HfSSe [P-3m1], isolated sheet, 3 layers by DFT (PBEsol) (remark: doubtful) → electron affinity 5.38 eV
CsGeI3 [R3m], S substituting for I (S_I), 4.76% S by r2SCAN meta-GGA → lattice constant a 8.439 Å, lattice constant c 10.49 Å, mean distance from the doped site to its 2 nearest neighbours 2.298 Å, change in volume per atom -4.913 %
InAlP2 [P3m1], Si substituting for Al (Si_Al), 1 in 9 by DFT (PBE) (remark: doubtful) → net spin moment of the cell 0.266 μB, largest spin moment on one atom 0.018 μB
CuZn [R-3m] by DFT-LDA → density of states within about 0.2 eV of the Fermi level 0.270 states/eV per atom, mean Fermi velocity 11.50 10⁵ m/s
(11-20)-oriented Ga2NAs surface [P3m1], 3.6 Å film by r2SCAN meta-GGA (remark: doubtful: it includes the strain energy of another functional's geometry) → surface energy 0.14 J/m2
(001)-oriented scheelite-type ZrSiO4 surface, 8.0 Å film by DFT (PBE) → mean distance to the nearest neighbour 1.745 Å, distance between the film's outermost nuclei 7.021 Å, shortest distance between two atoms 1.668 Å
ScZnAlO4 [Imma] by SevenNet-l3i5 (machine-learned potential) → volume 11.0 Å³/atom
(11-20)-oriented InGaSb2 surface [P3m1], 4.5 Å film by DFT (PBE) → electron affinity 3.71 eV
(001)-oriented CdSb surface [Pbca], 12.8 Å film by HSE06 hybrid DFT (remark: doubtful: the step to a band edge, which was taken from another method's bands, may not hold here) → ionization energy 4.81 eV
(010)-oriented CoWP surface [Pnma], 5.6 Å film by DFT-LDA (remark: doubtful: it includes the strain energy of another functional's geometry) → surface energy 2.92 J/m2
(10-10)-oriented NbCrGe surface [P-62m], 5.8 Å film by r2SCAN meta-GGA (remark: doubtful) → density of states within about 0.2 eV of the Fermi level 0.882 states/eV per atom
TiSiO4 [Pmn21] by SevenNet-l3i5 (machine-learned potential) → bulk modulus 223 GPa
orthorhombic tridymite (SiO2) [C2221], (110)-oriented surface, 8.7 Å film by DFT (PBEsol) → surface energy 1.08 J/m2; vs experiment: SiO2 (amorphous): mean surface energy = 0.26 J/m² (296 K, total surface energy, anhydrous, heat of solution)
TiVSi4 [C2], Mn substituting for Ti, 1 in 6 by DFT-LDA → density of states within about 0.4 eV of the Fermi level 0.500 states/eV per atom, spin polarisation near the Fermi level -3.10 %, net spin moment of the cell 1.175 μB, largest spin moment on one atom 1.025 μB
Cd3ZnS2Se2 [Pm], Ga substituting for Cd (site 3 of 3), 1 in 12 by DFT (PBE) → lattice constant a 7.292 Å, lattice constant b 4.195 Å, lattice constant c 7.287 Å, change in volume per atom -0.212 %
(100)-oriented orthorhombic TiNiSi surface, 9.2 Å film by DFT-LDA → density of states within about 0.2 eV of the Fermi level 0.703 states/eV per atom
zinc-blende GaSb [F-43m], Sn substituting for Ga, 1 in 16 by DFT (PBEsol) → lattice constant a 6.163 Å, mean distance from the doped site to its 4 nearest neighbours 2.827 Å, change in volume per atom 2.395 %
(11-20)-oriented B2NP surface [R3m], 5.8 Å film by DFT (PBEsol) → ionization energy 5.40 eV
L10 PdHg, Ga substituting for Hg (Ga_Hg), 1 in 16 by r2SCAN meta-GGA → lattice constant a 3.067 Å, lattice constant c 3.724 Å, mean distance from the doped site to its 12 nearest neighbours 2.846 Å, change in volume per atom -0.880 %
(0001)-oriented hcp Ge surface [P63/mmc], 5.0 Å film by DFT (PBEsol) → work function 4.10 eV; vs experiment: Ge (diamond, Fd-3m): work function = 4.8 eV
CrSBr [Pmmn], isolated sheet, 1 layer by rSCAN → ionization energy 6.58 eV
LaSe, (001) film, about 9 Å thick, with Gd for the outermost La by PW91 (remark: doubtful) → density of states within about 0.2 eV of the Fermi level 1.350 states/eV per atom, spin polarisation near the Fermi level -71.13 %
(110)-oriented CdO surface [F-43m], 10.8 Å film by HSE06 hybrid DFT → calculated band gap 1.50 eV; vs experiment: bulk CdO (Fm-3m): optical gap = 2.5 eV (direct)
(001)-oriented beta-SnTe surface, 9.4 Å film by SCAN → electron affinity 3.88 eV; vs experiment: SnTe (cubic, Fm-3m): electron affinity = 4.5 eV (298 K)
Ti5Nb [Cm] by MACE-MPA-0 (machine-learned potential) → volume 17.4 Å³/atom
Cu [Fm-3m], (110) surface, 6.3 Å film by r²SCAN+rVV10 → surface energy 2.11 J/m2; vs experiment: Cu (Fm-3m): mean surface energy = 1.65 J/m² (solid-vapor)
InAlO3 [R32] by r2SCAN meta-GGA → calculated band gap 3.00 eV
(110)-oriented rock-salt LiI surface, 10.6 Å film by PBEsol+D3(BJ) → surface energy 0.47 J/m2
(111)-oriented face-centered cubic Co surface, 8.1 Å film by DFT (PBE) → work function 4.98 eV; vs experiment: Co (fcc, Fm-3m): work function = 5 eV
(001)-oriented OsSe2 surface [Pa-3], 8.9 Å film by DFT (PBEsol) → ionization energy 4.81 eV
8H-SiC [P63mc], Ga substituting for Si (Ga_Si) (site 3 of 4), 3.12% Ga by GFN1-xTB (tight binding) → calculated widest gap near the Fermi level 1.989 eV, calculated gap between filled and empty levels 0.000 eV; vs experiment: undoped SiC (8-layer polytype, P63mc): band gap = 2.8 eV (optical)
Sc3YAl2N6 [Cm], C substituting for N (C_N) (site 6 of 6), 5.56% C by DFT (PBEsol) → net spin moment of the cell 0.998 μB, largest spin moment on one atom 0.300 μB